Calculated properties

PBE0 gives tetragonal AgCuHgSnS4 (I-4) an atomic volume of 23 Å³ per atom. r²SCAN gives tetragonal Sr3CaLi2 (P4/mmm) (keeping the Sr3CaZn2 lattice) a ρλ figure of merit for c-axis transport of 17.15 10⁻¹⁶ Ω m². r2SCAN+D3(BJ) predicts that trigonal TaZr2S6 (P-3m1) has an electronic density of states near the Fermi level (within about 0.2 eV) of 0.305 states/eV per atom. HSE predicts that hexagonal KInO2 (P6_3/mmc) (biaxial ε∥ = +1%, (11-20) plane) (remark: without LO-TO splitting) has a highest optical phonon frequency at Γ of 517 cm-1. TM predicts that Ta3CN2 (Amm2) has an electronic density of states near the Fermi level (within about 0.2 eV) of 0.220 states/eV per atom. rev-vdW-DF2 gives 3R graphite (carbon) (under biaxial strain of -3.6% in the (0001) plane, other dimensions fixed) a strain-induced change in total energy of 97.92 meV per atom and a mean in-plane stress (negative in compression) of -53.56 GPa. HSE gives rhombohedral Pb3SnO6 (R-3) (at 6 gigapascals) a calculated band gap of 2.0 eV. r2SCAN-L predicts that cubic La6In2NO (Fm-3m) (remark: doubtful) has an electronic density of states near the Fermi level (within about 0.2 eV) of 0.505 states/eV per atom. GGA-PBEsol gives tetragonal TaPd (P4/nmm) (biaxial ε∥ = +3%, (001) plane) an atomic volume of 17 Å³ per atom. HSE predicts that rhombohedral CuTaO3 (R-3) has a calculated lowest direct band-gap energy E_dir of 3.164 eV. Experiment gives CuTaO3 (R-3c) a band gap of 2.23 eV (powder, diffuse reflectance). GGA-PBEsol predicts that cubic Ba2AuCu (Fm-3m) has a softest optical mode frequency at q = 0 (negative if unstable) of 52.19 cm-1, a λ of 0.651 and an electron mean free path at 300 K of 4.111 nm. r2SCAN+SOC predicts that orthorhombic Nb5Mo (Cmmm) ([010] axis strained by -3.6%, remaining dimensions unchanged) has an electronic density of states near the Fermi level (within about 0.2 eV) of 1.139 states/eV per atom. HSE predicts that tetragonal Sr4Ir4TlCdSi2 (I4mm) has an atomic volume of 25 Å³ per atom. r²SCAN predicts that V3Fe (Pm-3n) (-2.25% biaxial strain in the (001) plane) has an atomic volume of 12 Å³ per atom. HSEsol predicts that monoclinic Ca2HfZrSb4 (P2/m) has a softest optical mode frequency at q = 0 (negative if unstable) of 58.45 cm-1. r2SCAN+SOC gives CdY3C (Pm-3m) (on the lattice of MgY3C) (remark: doubtful: the average over energy may be far from the value at the Fermi level itself, and can even change the other way) an electronic density of states near the Fermi level (within about 0.2 eV) of 1.307 states/eV per atom. r²SCAN predicts that Cu3PTe4 (P-43m) has an electronic density of states near the Fermi level (within about 0.2 eV) of 0.358 states/eV per atom. GGA-PBEsol predicts that FrCsAt2 (P4/mmm) (+1.6% biaxial strain in the (001) plane, other dimensions held) has a softest optical mode frequency at q = 0 (negative if unstable) of 27.90 cm-1, an average electronic part of the relative permittivity of 3.875, a static refractive index n(0) averaged over directions of 1.968 and a birefringence Δn (ne − no) of 0.000. optB88-vdW predicts that trigonal ZrTi3S7Se (P3m1) (keeping the ZrSn3S7Se lattice) has a calculated lowest direct band-gap energy E_dir of 0.150 eV. rVV10 predicts that Sn3GeS2Se6 (P3m1) (+2.4% uniaxial strain along [1-100]) has a strain-induced change in total energy of 3.360 meV per atom and an axial stress under uniaxial loading (tensile positive) of 1.471 GPa. MS0 predicts that trigonal Nb2Ru (P-3m1) (at 4 gigapascals) has an atomic volume of 16 Å³ per atom. MACE-MPA-0 (machine-learned potential) gives orthorhombic Ca2MgS3 (Immm) an atomic volume of 22 Å³ per atom. r²SCAN gives monoclinic Sr2ZnTeO6 (C2/m) (remark: doubtful: two programs disagree under PBEsol) a mh* (harmonic average over directions) of 1.205 m₀. GGA-PBEsol gives rhombohedral CdGaSbSe (R3m) a density of 5.602 g/cm³, a mean distance to the closest neighbouring atom of 2.556 Å, an a-axis length of 4.308 Å, a lattice parameter c of 21.19 Å and a ⟨dNN⟩ (Se site, 4-fold coordination) of 2.619 Å.